DFT results

MnLi2Cl4 (I-4) by hybrid DFT (HSE06) => computed energy gap 5.78 eV
Ta2MgS4 (Imm2), at 4 gigapascals by DFT (LDA) (remark: doubtful: the gap is so narrow that the bands may be crossed or inverted) => computed energy gap 0.09 eV
rock-salt NaF by GW (G0W0 from LDA) => computed energy gap 11.10 eV [lab value: band gap 11.5 eV (approximate value)]
VTl3O4 (Imm2) by r2SCANh => computed energy gap 3.27 eV
Ti2NiCd5 (I4/mmm) by DFT (r2SCAN) => computed energy gap 0.00 eV
SnPbS2 (Amm2) by hybrid DFT (HSE06) => computed energy gap 1.04 eV [lab value: SnPbS2 (Pnma): optical gap 1.05 eV]
epsilon-InSe, uniaxial strain ∥ [11-20]: +3.6% by rev-vdW-DF2 => computed energy gap 0.00 eV [lab value: unstrained InSe (P-6m2): band gap 1.31 eV (4 K, near-band-edge photoluminescence peak)]
InNiPtMg (F-43m), at 6 gigapascals by revTPSS => computed energy gap 0.00 eV
Ti4N (Cmce), in the unit cell of Zr4N by DFT-PBEsol => computed energy gap 0.00 eV
ε-Co3N, ε_biax = -1.5% in the (11-20) plane by hybrid DFT (HSE06) => computed energy gap 0.00 eV
SiSbTe3 (Cm) by hybrid DFT (HSE06) => computed energy gap 0.00 eV [lab value: SiSbTe3 (R-3): band gap 0.6 eV (powder, optical absorption edge)]
Ga6Sr4O12S (I-43m) by hybrid DFT (HSE06) => computed energy gap 3.83 eV
tetragonal SnSrO3 by BLYP+D3(BJ) => computed energy gap 1.73 eV [lab value: SnSrO3 (Pnma): band gap 4.0 eV (approximate value)]
NbS (P-6m2), (0001) plane strained biaxially by +2.25%, remaining dimensions unchanged by hybrid DFT (HSE06) => computed energy gap 0.00 eV
LuCaSeS (P4mm) by DFT-PBEsol => computed energy gap 0.00 eV
Nb4AgCu3O12 (P1) by TASK => computed energy gap 0.80 eV